Calculated properties

Formula	Space group	measured	Method	Remark	Result
antifluorite Li2S	Fm-3m	-	HSE06	-	calculated minimum direct band gap 5.34 eV
AgAlSiS₄	I-4	-	HSE06	-	calculated minimum direct band gap 4.17 eV; bandgap calculated with spin–orbit coupling (SOC) 3.67 eV; crystal density 3.19 g/cc; energy above the convex hull of competing phases 27 meV/atom
Hg3Ga2S6	P21	-	r2SCAN	-	calculated minimum direct band gap 1.22 eV
Rb₂WO(O₂)F₄	Cmc2₁	-	HSE06	-	calculated minimum direct band gap 5.03 eV; bandgap calculated with spin–orbit coupling (SOC) 4.98 eV
BaSrLaAlSe5	Fmmm	-	r²SCANh	-	calculated minimum direct band gap 2.18 eV; bandgap calculated with spin–orbit coupling (SOC) 2.17 eV; crystal density 5.24 g/cc; energy above the convex hull of competing phases 27 meV/atom
MgWO₄	P-43m	MgWO4 (P2/c): optical gap = 4.17 eV (at an unstated temperature, by ultraviolet–visible spectroscopy, on a sample made by solid-state reaction), density = 6.89 g/cm³	HSE06	-	calculated minimum direct band gap 6.38 eV; bandgap calculated with spin–orbit coupling (SOC) 6.14 eV; crystal density 5.57 g/cc; energy above the convex hull of competing phases 118 meV/atom
AlF₃	Pm-3m	AlF3 (R-3c): band gap = 11.0 eV (approximate value)	HSE06	-	calculated minimum direct band gap 10.95 eV
ZnB12H12	C2/c	-	HSE06	-	calculated minimum direct band gap 5.81 eV
KMoS₂	P2/m	-	HSE06	-	calculated minimum direct band gap 1.58 eV; bandgap calculated with spin–orbit coupling (SOC) 1.37 eV
high-BaSi₂O₅	-	-	HSE06	-	calculated minimum direct band gap 6.57 eV
rock-salt LaP	-	-	HSE06	-	calculated minimum direct band gap 0.53 eV; bandgap calculated with spin–orbit coupling (SOC) 0.10 eV
Ba3Ge2Si2Se	Pnma	-	HSE06	-	calculated minimum direct band gap 1.76 eV; bandgap calculated with spin–orbit coupling (SOC) 1.70 eV
Ca₂SnS₄	Pnma	-	r2SCAN	-	calculated minimum direct band gap 2.82 eV
cuspidine-type Pr₄Ga₂O₉	-	-	HSE06	4f levels left out	calculated minimum direct band gap 5.15 eV; bandgap calculated with spin–orbit coupling (SOC) 5.14 eV
Mg₇Al₂₂O₄₀	C2	-	HSE06	-	calculated minimum direct band gap 6.38 eV
Ba₂Be₂HfO₆	R-3m	-	HSE06	-	calculated minimum direct band gap 6.31 eV